r²SCAN run on α-quartz-type FePO4 (space group P3121) finished: volume = 13.8 Å³/atom; vs experimental value: volume 13.73 Å³/atom (diffraction)
DD-r2SCANH with spin-orbit coupling run on monoclinic ZrTe2O6 (space group P2_1/c, No. 14) finished: calculated band gap = 5.36 eV
r2SCAN+rVV10 run on rhombohedral HfMgTe3 (space group R-3, No. 148) finished: energy of formation = -0.92 eV/atom
PBEsol run on orthorhombic MoWZr (space group Imma, No. 74), (011) surface plane finished: work function = 3.21 eV
r²SCAN run on monoclinic Ir3O7 (space group P2_1/c, No. 14) finished: bulk modulus = 209 GPa
the study of doping limits (r2SCAN, against HSE06's band edges) run on orthorhombic IrAl3La2Ba6O15 (space group Cmc2_1, No. 36) finished: n-type doping limit below the conduction-band bottom = 2.59 eV
r²SCAN run on cubic CoSeS (space group P2_13, No. 198) finished: shear modulus = 60 GPa, Young's modulus = 152 GPa
r²SCAN run on LaHo3(OH)12 (space group P-6) finished: volume = 8.9 Å³/atom
r²SCAN run on Ag2BiCu4O8 (space group Cmmm) finished: energy of formation = -0.62 eV/atom
r²SCAN run on tetragonal Ni2WTa3N (space group I4_1/amd, No. 141) finished: shear modulus = 135 GPa, Young's modulus = 349 GPa
PBEsol run on Cr4SiB4 (space group Immm) finished: net moment = 0.00 μB/atom
r2SCAN+rVV10 run on NaAc5Se8 (space group I-4) finished: net moment = 0.00 μB/atom
r²SCAN run on orthorhombic AlRuLu2 (space group Amm2, No. 38) finished: energy of formation = -0.42 eV/atom
r²SCAN run on L11 AgPt finished: volume = 16.0 Å³/atom
r2SCAN+rVV10 run on CoTe3 (space group P2/m) finished: bulk modulus = 48 GPa
HSE06 run on triclinic CuP3O8 (space group P-1, No. 2) finished: calculated least direct gap = 3.37 eV